{"compound": "zirconium titanium carbide ZrTiC", "space_group": "R3m", "system": "(11-20) surface, 8.0 Å film", "method": "PW91", "density of states within about 0.2 eV of the Fermi level [states/eV per atom]": 0.887}
{"compound": "(1 1 0) zinc-blende SnGe surface", "system": "6.5 Å film, hydrogen-capped", "method": "PBE", "electron affinity [eV]": 3.73}
{"compound": "rubidium silver oxide RbAgO", "space_group": "I4/mmm", "method": "PBEsol", "calculated widest gap near the Fermi level [eV]": 1.472, "calculated gap between filled and empty levels [eV]": 1.472}
{"compound": "strontium tin lead oxide Sr6SnPbO2", "space_group": "Fm-3m", "method": "MACE-MPA-0 (machine-learned potential)", "bulk modulus [GPa]": 46}
{"compound": "AlGaNAs", "space_group": "P3m1", "system": "Se_As defect, 1 in 9", "method": "r2SCAN", "density of states within about 0.4 eV of the Fermi level [states/eV per atom]": 0.067}
{"compound": "gamma-nitrate of potash", "method": "SevenNet-0 (machine-learned potential)", "volume [Å³ per atom]": 16.4, "lab value": "volume = 15.53 Å³/atom (298 K, diffraction)"}
{"compound": "iridium palladium nickel germanide IrPd2NiGe2", "space_group": "P21/m", "system": "neutral Ir_Pd defect (7-fold site), 24-atom cell, from the pure elements", "method": "r2SCAN", "remark": "doubtful: it includes the strain energy of another functional's geometry", "formation energy [eV]": 1.21}
{"compound": "SnZrSi2O8", "space_group": "Immm", "method": "SevenNet-l3i5 (machine-learned potential)", "formation energy [eV per atom]": -2.38}
{"compound": "Fe-Mn-Pt compound Fe4Mn3Pt", "space_group": "P4/mmm", "method": "PET-OMat-S (machine-learned potential)", "shear modulus (Hill average) [GPa]": 53.49, "Young's modulus (Hill average) [GPa]": 142.6, "elastic constant C11 [GPa]": 154.7, "elastic constant C12 [GPa]": 132.5, "elastic constant C13 [GPa]": 134.3, "elastic constant C33 [GPa]": 173.6}
{"compound": "Ge2N2O", "system": "thin (110)-oriented layer, about 9 Å thick", "method": "HSEsol", "electron affinity [eV]": 4.83}
{"compound": "MgCuAs", "space_group": "P4/nmm", "system": "(001) surface, 6.3 Å film", "method": "PBE", "remark": "doubtful", "work function [eV]": 3.40}
{"compound": "SnGeSe4", "space_group": "C2/m", "method": "rVV10", "remark": "doubtful: it includes the strain energy of another functional's geometry", "formation energy [eV per atom]": -0.15}
{"compound": "niobium tungsten tin sulfide NbWSn2S8", "space_group": "Cm", "system": "two-dimensional structure, 2 layers", "method": "optB86b-vdW", "density of states within about 0.2 eV of the Fermi level [states/eV per atom]": 0.382}
{"compound": "In2PAs", "space_group": "P3m1", "method": "GFN1-xTB (tight binding)", "shear modulus (Hill average) [GPa]": 19.52, "Young's modulus (Hill average) [GPa]": 52.88, "elastic constant C11 [GPa]": 88.09, "elastic constant C12 [GPa]": 48.81, "elastic constant C13 [GPa]": 40.57, "elastic constant C33 [GPa]": 109.5}
{"compound": "WCo3", "space_group": "Pm-3m", "system": "(111) surface, 4.1 Å film", "method": "PBE", "calculated band gap [eV]": 0.00}
{"compound": "tantalum tungsten molybdenum phosphide TaWMoP3", "space_group": "P3m1", "system": "As_P defect (next to 3 Ta and 3 W), 1 in 12", "method": "PBE", "density of states within about 0.4 eV of the Fermi level [states/eV per atom]": 0.422}
{"compound": "indium monobismuthide (InBi)", "space_group": "P4/nmm", "system": "Ge_In defect, 25% Ge", "method": "PBE", "density of states within about 0.4 eV of the Fermi level [states/eV per atom]": 0.395}
{"compound": "NbTaAsP", "space_group": "Imm2", "method": "PBE", "lowest optical phonon at the zone centre (negative if imaginary) [cm⁻¹]": 133.3}
{"compound": "In8Te2Se5S", "space_group": "Pm", "system": "two-dimensional structure, 2 layers", "method": "PBEsol+D3(BJ)", "calculated smallest direct gap [eV]": 1.043}
{"compound": "magnesium zinc fluoride MgZn3F8", "space_group": "Immm", "method": "vdW-DF-cx", "remark": "doubtful", "hole mass (harmonic mean over directions) [m_e]": 2.377}
{"compound": "WSeTe", "space_group": "P63mc", "system": "two-dimensional structure, 2 layers", "method": "PBE+D3(BJ)", "mean distance to the nearest neighbour [Å]": 2.605, "height between the outermost atoms [Å]": 10.15, "mean spacing of the layers [Å]": 6.640}
{"compound": "tungsten chromium silicide WCrSi4", "space_group": "C2/m", "system": "(1 0 0) surface, 7.7 Å film", "method": "PBEsol", "remark": "doubtful", "work function [eV]": 4.40}
{"compound": "Sc2SeS2", "system": "two-dimensional structure", "method": "PBE", "remark": "doubtful", "electron affinity [eV]": 5.12}
{"compound": "Co-Fe compound CoFe", "system": "thin (110)-oriented layer, about 10 Å thick, with Mo for the outermost Fe", "method": "r2SCAN", "net magnetic moment [μB per atom]": 1.81}
{"compound": "PbSi3Ge4", "space_group": "P-4m2", "system": "neutral Si_Ge defect (next to 2 Pb and 2 Si), 32-atom cell, from the pure elements", "method": "revPBE", "remark": "doubtful: it includes the strain energy of another functional's geometry", "formation energy [eV]": 0.00}
{"compound": "zirconium aluminum phosphide Zr2AlP", "space_group": "Pmn21", "method": "r2SCAN", "density of states within about 0.4 eV of the Fermi level [states/eV per atom]": 0.339}
{"compound": "copper tin oxide CuSnO2", "space_group": "P4mm", "method": "rev-vdW-DF2", "volume [Å³ per atom]": 16.1}
{"compound": "CrVO2Cl2", "space_group": "Pmm2", "method": "LDA+U", "bulk modulus [GPa]": 53}
{"compound": "titanium platinum silicide TiPtSi2", "space_group": "Pmn21", "method": "PBEsol", "lattice constant a [Å]": 4.026, "lattice constant b [Å]": 5.575, "lattice constant c [Å]": 5.071, "density [g/cm³]": 8.726, "mean distance to the nearest neighbour [Å]": 2.544, "shortest distance between two atoms [Å]": 2.524}
{"compound": "magnesium zinc oxide MgZn2O3", "space_group": "Cm", "method": "PBE+D3", "formation energy [eV per atom]": -2.01}
{"compound": "indium gallium antimonide InGaSb2", "space_group": "P3m1", "system": "neutral Sb_In defect, 36-atom cell", "method": "PBE+D3", "remark": "doubtful", "net spin moment of the cell [μB]": 0.241, "largest spin moment on one atom [μB]": 0.059}
{"compound": "Mg2Zn3O5", "space_group": "R3m", "system": "neutral Mg vacancy (site 1 of 2), 30-atom cell, from the pure elements", "method": "PBE+D3", "remark": "doubtful: it includes the strain energy of another functional's geometry", "formation energy [eV]": 8.58}